First-principles data

Au2GeS3 (Cc) by DFT-PBEsol => unit-cell parameter a 6.738 Å, b 11.94 Å, cell length c 6.655 Å, crystal density 7.225 g cm⁻³, average nearest-neighbour interatomic distance 2.274 Å, β angle of the conventional unit cell 105.0 degrees
NaNbO2 (P63/mmc) by DFT-PBE => unit-cell parameter a 2.977 Å, cell length c 11.65 Å, crystal density 5.493 g cm⁻³, average nearest-neighbour interatomic distance 2.207 Å [experimental value: a = 2.955, c = 11.647 Å (diffraction)]
MgCdZnS3 (P3m1) by DFT-PBE => unit-cell parameter a 4.018 Å, cell length c 19.79 Å, crystal density 3.581 g cm⁻³, average nearest-neighbour interatomic distance 2.429 Å, shortest Zn nearest-neighbour distance 2.351 Å, longest Zn–X distance (X = first-shell neighbor) 2.431 Å
MnP-type NiSi (Pnma) by DFT-PBEsol => unit-cell parameter a 5.117 Å, b 3.352 Å, cell length c 5.506 Å, crystal density 6.102 g cm⁻³, average nearest-neighbour interatomic distance 2.265 Å [experimental value: a = 5.186, b = 3.331 Å (orthorhombic Pnma, Pnma setting, powder XRD, on the paper's own axes), density 5.86 g/cm³ (B31 (MnP type))]
ordered GeS0.25Se0.75 (Pm) by rVV10 => unit-cell parameter a 4.507 Å, b 3.889 Å, cell length c 11.13 Å, crystal density 4.763 g cm⁻³, average nearest-neighbour interatomic distance 2.569 Å, β angle of the conventional unit cell 90.41 degrees
hexagonal cesium magnesium chloride by DFT-PBE => unit-cell parameter a 7.447 Å, cell length c 6.259 Å, crystal density 2.912 g cm⁻³, average nearest-neighbour interatomic distance 2.760 Å, shortest Mg nearest-neighbour distance 2.518 Å, longest Mg–X distance (X = first-shell neighbor) 2.518 Å [experimental value: a = 7.26, c = 6.18 Å (single crystal, single-crystal X-ray diffraction), density 3.09 g/cm³ (hexagonal, CsNiCl3 type, single crystal, X-ray density)]
W3MoS8 (Imm2), -2% uniaxial strain along [100] by PBE+D3(BJ) => unit-cell parameter a 3.090 Å, b 24.29 Å, cell length c 5.483 Å, crystal density 7.296 g cm⁻³, average nearest-neighbour interatomic distance 2.395 Å, shortest S nearest-neighbour distance 2.391 Å
InGaAlN3 (Cc) by DFT-PBEsol => unit-cell parameter a 9.824 Å, b 5.658 Å, cell length c 5.273 Å, crystal density 5.747 g cm⁻³, average nearest-neighbour interatomic distance 1.944 Å, β angle of the conventional unit cell 90.09 degrees
AuAgGa2 (Fm-3m), at 3 GPa by DFT-PBE => unit-cell parameter a 6.535 Å, crystal density 10.57 g cm⁻³, average nearest-neighbour interatomic distance 2.830 Å, shortest Ag nearest-neighbour distance 2.830 Å, longest Ag–X distance (X = first-shell neighbor) 2.830 Å, (V − V_0)/V_0 -3.764 %
CuO (P42/mmc), +1.5% uniaxial strain along [001] by DFT-PBE => unit-cell parameter a 2.934 Å, cell length c 5.238 Å, crystal density 5.861 g cm⁻³, average nearest-neighbour interatomic distance 1.966 Å, shortest Cu nearest-neighbour distance 1.966 Å, longest Cu–X distance (X = first-shell neighbor) 1.966 Å [experimental value: unstrained CuO (tenorite, C2/c): density 6.509 g/cm³ (299 K, X-ray density)]
ZrHfSiO6 (P2) by DFT-PBEsol => unit-cell parameter a 5.700 Å, b 6.385 Å, cell length c 5.733 Å, crystal density 3.513 g cm⁻³, average nearest-neighbour interatomic distance 1.767 Å, β angle of the conventional unit cell 116.9 degrees
Fe3Ni3C2 (C2), -4.5% uniaxial strain along [001] by DFT-PBEsol => unit-cell parameter a 7.931 Å, b 4.651 Å, cell length c 4.112 Å, crystal density 8.050 g cm⁻³, average nearest-neighbour interatomic distance 1.874 Å, shortest Fe nearest-neighbour distance 1.875 Å
SnReS3Se (P3m1) by PBE+D3(BJ) => unit-cell parameter a 3.446 Å, cell length c 23.68 Å, crystal density 6.550 g cm⁻³, average nearest-neighbour interatomic distance 2.519 Å
Ta4Co6RhCu (Cm), -2.4% biaxial strain in the (100) plane by DFT-PBEsol => unit-cell parameter a 8.554 Å, b 4.647 Å, cell length c 7.480 Å, crystal density 13.89 g cm⁻³, average nearest-neighbour interatomic distance 2.430 Å, shortest Co nearest-neighbour distance 2.288 Å
BaBrI (F-43m), at 4 GPa by DFT-PBEsol => unit-cell parameter a 7.611 Å, crystal density 5.185 g cm⁻³, average nearest-neighbour interatomic distance 3.296 Å, mean distance between the barium site and the 8 closest atoms 3.296 Å [experimental value: BaBrI (Pnma): density 5.2 g/cm³ (single crystal, Eu-doped)]
TiTaAl6 (P4/mmm), -0.5% biaxial strain in the (001) plane by DFT-PBE => unit-cell parameter a 3.830 Å, cell length c 8.640 Å, crystal density 5.120 g cm⁻³, average nearest-neighbour interatomic distance 2.708 Å, shortest Al nearest-neighbour distance 2.708 Å, longest Al–X distance (X = first-shell neighbor) 2.895 Å
AlBAs2 (R3m), -1.5% uniaxial strain along [0001] by DFT (LDA) => unit-cell parameter a 3.667 Å, cell length c 18.22 Å, crystal density 4.405 g cm⁻³, average nearest-neighbour interatomic distance 2.158 Å, shortest As nearest-neighbour distance 2.044 Å, longest As–X distance (X = first-shell neighbor) 2.421 Å
t-hafnium oxide, at 15 GPa by DFT-PBE => unit-cell parameter a 3.524 Å, cell length c 5.053 Å, crystal density 11.14 g cm⁻³, average nearest-neighbour interatomic distance 2.059 Å, shortest O nearest-neighbour distance 2.059 Å, longest O–X distance (X = first-shell neighbor) 2.059 Å [experimental value: HfO2 (phase not stated) at ambient pressure: density 10.2 g/cm³]
RuIrCo (P3m1), at 6 GPa by DFT-PBEsol => unit-cell parameter a 2.626 Å, cell length c 6.283 Å, crystal density 15.58 g cm⁻³, average nearest-neighbour interatomic distance 2.536 Å, shortest Co nearest-neighbour distance 2.517 Å, longest Co–X distance (X = first-shell neighbor) 2.626 Å
Cd6SSe5 (P3m1) by DFT-PBEsol => unit-cell parameter a 4.277 Å, cell length c 20.95 Å, crystal density 5.511 g cm⁻³, average nearest-neighbour interatomic distance 2.607 Å
Cu2FCl (P4/mmm), at 2 GPa by DFT-PBEsol => unit-cell parameter a 3.421 Å, cell length c 4.456 Å, crystal density 5.782 g cm⁻³, average nearest-neighbour interatomic distance 2.228 Å, shortest F nearest-neighbour distance 2.228 Å, longest F–X distance (X = first-shell neighbor) 2.419 Å
ordered Hf0.6Zr0.4O2 (R-3m), at 8 GPa by DFT-PBEsol => unit-cell parameter a 3.529 Å, cell length c 43.23 Å, crystal density 9.378 g cm⁻³, average nearest-neighbour interatomic distance 2.153 Å, shortest O nearest-neighbour distance 2.145 Å, longest O–X distance (X = first-shell neighbor) 2.180 Å
CrFeAlSb (P21), -1% uniaxial strain along [001] by DFT-PBE => unit-cell parameter a 4.933 Å, b 5.066 Å, cell length c 4.896 Å, crystal density 6.964 g cm⁻³, average nearest-neighbour interatomic distance 2.542 Å, shortest Cr nearest-neighbour distance 2.599 Å
ordered Ge0.5Si0.5O2 (P321), +1% uniaxial strain along [0001] by DFT-PBEsol => unit-cell parameter a 5.083 Å, cell length c 9.067 Å, crystal density 2.696 g cm⁻³, average nearest-neighbour interatomic distance 1.682 Å, shortest Si nearest-neighbour distance 1.625 Å, longest Si–X distance (X = first-shell neighbor) 1.630 Å